DFT results

orthorhombic Mg2HgO3 in Immm
functional: WC
remark: doubtful: the gap is so narrow that the bands may be crossed or inverted
computed minimum direct band gap: 1.081 eV

monoclinic antimony sulphoiodide in P21/m
functional: HSE06@PBE
computed minimum direct band gap: 2.104 eV
experiment: SbSI (phase not stated): smallest direct gap = 2.03 eV (thermoabsorption)

rhombohedral LiYPCl in R3m, biaxially strained by +2.25% in the (0001) plane
functional: HSE06@PBE
computed minimum direct band gap: 3.291 eV

rhombohedral Zn5SSe2Te2 in R3m, +2.4% strain along the [11-20] axis, no transverse cell relaxation
functional: PBE+D3(BJ)
computed minimum direct band gap: 0.281 eV

BaSrTi2O6 in Fm-3m
functional: r²SCAN
computed minimum direct band gap: 2.193 eV
experiment: BaSrTi2O6 (alloy, Pm-3m): smallest direct gap = 3.96 eV (film, optical transmittance)

rhombohedral BaHgF2Cl2 in R-3m
functional: PW91+U
computed minimum direct band gap: 2.370 eV

tetragonal NaGaSe2 in I4/mcm, in the unit cell of NaGaTe2
functional: GW (G0W0 from PBE)
computed minimum direct band gap: 2.523 eV

α-germanium(II) selenide, ε_biax = +2% in the (100) plane, all other strains zero
functional: HSE06@PBE
computed minimum direct band gap: 1.522 eV
experiment: unstrained GeSe (orthorhombic layered, Pnma): smallest direct gap = 1.21 eV (300 K, photoreflectance)